Task: estimate the MACE-MPA-0+D3(BJ) (machine-learned potential) result for WMoS2Te2 (P-6m2, no. 187) (pressurized to 6 GPa) (remark: without LO-TO splitting).
Answer: maximum zone-center phonon frequency (no LO-TO splitting) 426 cm⁻¹

Task: estimate the PBE result for Ca4Al6O13 (I-43m, no. 217) (-2% biaxial strain parallel to (001)).
Answer: effective mass of electrons 0.46 m₀

Q: What does PBEsol give for TaVO4 (Cmmm, no. 65)?
A: The volume is 10.9 Å3/atom.

Q: What does PBE give for IrSn2 (Fm-3m)?
A: The mean density of states in a window of roughly ±0.2 eV centred on EF is 0.441 states/eV per atom and the mean carrier speed at the Fermi energy is 7.488 10⁵ m/s.

Q: What does PBEsol give for orthorhombic BiF3?
A: The unit-cell edge length a is 6.779 Å, the unit cell dimension b is 7.177 Å, the lattice parameter c is 4.379 Å and the theoretical density is 8.292 g/cc.
As measured, it has a = 6.56, b = 7.017, c = 4.845 Å (powder XRD, on the paper's own axes). As measured, BiF3 (cubic, Fm-3m) has a density of 8.3 g/cm³ (298 K).

Q: What does PET-OMAD-S (machine-learned potential) give for Ca4NSbBr2 (I-4m2) (at 1 GPa)?
A: The volume is 25.1 Å3/atom.

Q: What does PBE give for RbAgI2 (P-3m1, no. 164) (lattice fixed to that of RbAgBr2)?
A: The direction-averaged hole mass mh (harmonic mean) is 0.739 m₀.

Q: What does r2SCAN+rVV10 give for Ti2TaNbSi2Ge2 (Pmm2)?
A: The Fermi-level density of states is 0.444 states/eV per atom.

Q: What does MACE-MPA-0 (machine-learned potential) give for HfZr3Se8 (P-4m2)?
A: The volume is 24.3 Å3/atom.

Q: What does PBEsol give for ZnGePAs (P3m1, no. 156)?
A: The frequency of the lowest Γ-point optical mode (negative values denote imaginary frequencies) is 58.08 cm⁻¹.

Task: estimate the PET-MAD-S 1.6 (machine-learned potential) result for C11b MoGe2 (-0.5% biaxial strain parallel to (001)).
Answer: volume 14.9 Å3/atom
Experiment gives unstrained MoGe2 (Pnma) a volume of 15.65 Å³/atom (diffraction).

Q: What does PBEsol give for FeNi7 (Cmmm, no. 65) (+1.2% uniaxial deformation along [001])?
A: The mean density of states in a window of roughly ±0.2 eV centred on EF is 1.272 states/eV per atom, the spin polarisation in the vicinity of the Fermi level is -72.64 %, the maximum local spin moment is 2.748 Bohr magnetons, the strain energy is 1.253 meV per atom and the tension-positive uniaxial stress is 3.189 GPa.

Task: estimate the PBEsol result for perovskite-type RbNbO3 (Amm2, no. 38) (+2.4% uniaxial deformation along [001]).
Answer: unit-cell edge length a 3.957 Å, unit cell dimension b 5.811 Å, lattice parameter c 5.960 Å, theoretical density 5.486 g/cc, largest O–ligand distance in the first coordination shell 1.998 Å and strain averaged over the two transverse directions -0.196 %
As measured, RbNbO3 (orthorhombic perovskite, Amm2) has a = 3.994, b = 5.822, c = 5.865 Å (single crystal, 293 K, single-crystal XRD, on the paper's own axes).

Task: estimate the PBE result for Sn5C3 (P-43m) (remark: without LO-TO splitting).
Answer: maximum zone-center phonon frequency (no LO-TO splitting) 455 cm⁻¹

Q: What does TASK give for Re2S4Cl5 (P1, no. 1)?
A: The maximum local spin moment is 0.928 Bohr magnetons.

Task: estimate the PBE result for PtPb4 (P4/nbm, no. 125) (-1.5% biaxial strain parallel to (100)).
Answer: mean density of states in a window of roughly ±0.2 eV centred on EF 0.513 states/eV per atom, strain energy 2.655 meV per atom and average of the two in-plane principal stresses (tension taken as positive) -0.957 GPa

Task: estimate the PET-OMat-S (machine-learned potential) result for Sn2Mo2SSe7 (P3m1, no. 156) (remark: doubtful: it includes the strain energy of another functional's geometry).
Answer: E_form -0.27 eV/atom

Q: What does PBEsol give for NiRuCuAl (F-43m)?
A: The calculated electronic band gap is 0.00 eV.

Q: What does PET-OMat-S (machine-learned potential) give for AgCu4PdSn2 (R3m, no. 160)?
A: The E_form is -0.03 eV/atom.

Q: What does PBE give for CePbAl2O6 (R32, no. 155)?
A: The E_form is -2.64 eV/atom.

Task: estimate the HSE06@PBE result for Ca2H3NO6 (P-62m, no. 189).
Answer: calculated direct gap Eg,dir 5.447 eV

Q: What does LDA give for MgZnSe2 (R-3m, no. 166) (pressurized to 0.5 GPa) (remark: doubtful)?
A: The frequency of the lowest Γ-point optical mode (negative values denote imaginary frequencies) is 45.90 cm⁻¹.

Q: What does r2SCAN+D3(BJ) give for 3R-TaS2 (pressurized to 2 GPa)?
A: The volume change is -3.897 %.

Q: What does PET-MAD-S 1.6 (machine-learned potential) give for HfWO5 (Pmma, no. 51)?
A: The K0 is 200 GPa.

Q: What does PBE give for Ba2FeNbO6 (Amm2, no. 38)?
A: The mean density of states in a window of roughly ±0.2 eV centred on EF is 0.239 states/eV per atom, the spin polarisation in the vicinity of the Fermi level is -53.32 % and the maximum local spin moment is 3.552 Bohr magnetons.

Task: estimate the MACE-MPA-0 (machine-learned potential) result for HfZrNbN3 (I4mm, no. 107).
Answer: frequency of the lowest Γ-point optical mode (negative values denote imaginary frequencies) 89.99 cm⁻¹

Q: What does PBE0 give for MgCdZnO3 (P3m1, no. 156)?
A: The calculated direct gap Eg,dir is 3.231 eV.

Q: What does optB88-vdW give for zinc-blende TaN?
A: The volume is 13.3 Å3/atom.
In experiments on TaN (P6/mmm), the volume is 11.31 Å³/atom (diffraction).

Q: What does LDA give for Zn2SeTe (R3m) (+1.5% biaxial strain in the (0001) plane) (remark: without LO-TO splitting)?
A: The maximum zone-center phonon frequency (no LO-TO splitting) is 228 cm⁻¹.

Task: estimate the MACE-MPA-0 (machine-learned potential) result for LiCdC12 (P6/mmm, no. 191) (remark: doubtful: it relaxed to a cell whose proportions differ from the given one's by over 8%).
Answer: volume 12.4 Å3/atom

Q: What does PBE give for VHfCN (P4/mmm, no. 123)?
A: The volume is 10.8 Å3/atom.

Task: estimate the r2SCAN result for double perovskite Ba2YNbO6 (-0.5% biaxial strain parallel to (111)).
Answer: strain energy 0.627 meV per atom and average of the two in-plane principal stresses (tension taken as positive) -1.319 GPa